Simulation summary

Crystal & Symmetry & Case & Theory & V/N [Å³ per atom] & experiment \\
\hline
rhombohedral Mg3O6Te & R3 & - & DFT-r2SCAN & 10.6 & - \\
orthorhombic BCd2F4Sb & P2_12_12_1 & - & r2SCAN+rVV10 & 20.6 & - \\
monoclinic CaN3W & C2/m & - & DFT-r2SCAN & 14.5 & - \\
LiCa2Si2 & P4/mbm & - & DFT-r2SCAN & 23.7 & - \\
Ca2LuAsO6 & R-3 & - & DFT-r2SCAN & 11.9 & - \\
monoclinic LaCH & C2/m & - & DFT-r2SCAN & 16.3 & - \\
rhombohedral As2Ge4Te7 & R-3m & - & r2SCAN+rVV10 & 27.1 & - \\
orthorhombic GeHfTe4 & Pmn2_1 & - & HSE06+D3 & 28.9 & GeHfTe4 (Cmc21): volume = 29.03 Å³/atom (290 K, diffraction) \\
tetragonal FH2PdSr & P4/mmm & - & DFT-r2SCAN & 13.1 & - \\
monoclinic CdLiO2Rb & C2/m & - & DFT-r2SCAN & 16.2 & - \\
tetragonal Au2Te2Tl & I4/mmm & - & DFT-r2SCAN & 27.6 & - \\
tetragonal MoRh2Zn & P4/mmm & - & DFT-r2SCAN & 13.9 & - \\
rhombohedral Hg5Mg3Zr & R3m & - & r2SCAN+rVV10 & 21.6 & - \\
La2Ni2In & Cmmm & - & DFT-r2SCAN & 23.1 & - \\
orthorhombic Mg2O12Re2W & Pbcn & - & DFT-r2SCAN & 17.1 & - \\
BaPd2In2 & P4/nmm & - & DFT-PBEsol & 24.0 & - \\
cubic LiSbTe & F-43m & - & DFT (LDA) & 24.0 & - \\
monoclinic InLiO8W2 & C2/c & - & DFT-r2SCAN & 11.5 & volume = 11.47 Å³/atom (293 K, diffraction) \\
monoclinic CaMgP4Si2 & C2 & - & r2SCAN+rVV10 & 20.8 & - \\
rhombohedral BaBrNSr & R-3m & - & r2SCAN+rVV10 & 26.3 & - \\
rhombohedral Li3Pt2Sb2 & R-3m & NM calculation & DFT-r2SCAN & 18.4 & - \\
monoclinic KNaO3Ti & C2/c & - & r2SCAN+rVV10 & 14.0 & - \\
tetragonal CaN2 & I4/mmm & - & r2SCAN+rVV10 & 12.7 & - \\
orthorhombic AuNa2 & Fddd & - & DFT-r2SCAN & 24.6 & AuNa2 (I4/mcm): volume = 25.31 Å³/atom (diffraction) \\
cubic Mg3N3NbO & Pm-3m & - & r2SCAN+rVV10 & 9.9 & - \\
orthorhombic P4Rb2SiZn3 & C222 & - & r2SCAN+rVV10 & 22.1 & - \\
Li2ZnGeO4 & Pmn21 & - & DFT-r2SCAN & 10.7 & - \\
orthorhombic Ac2CsCuS3Te & Cmcm & - & DFT-r2SCAN & 32.5 & - \\
CInZr2 MAX phase & - & - & DFT-r2SCAN & 18.4 & - \\
cubic HPbPd3 & Pm-3m & - & DFT-r2SCAN & 14.0 & - \\
Zr3Al2 & P42/mnm & - & DFT-r2SCAN & 20.5 & - \\
rhombohedral AcCuO2 & R-3m & - & DFT-r2SCAN & 19.8 & - \\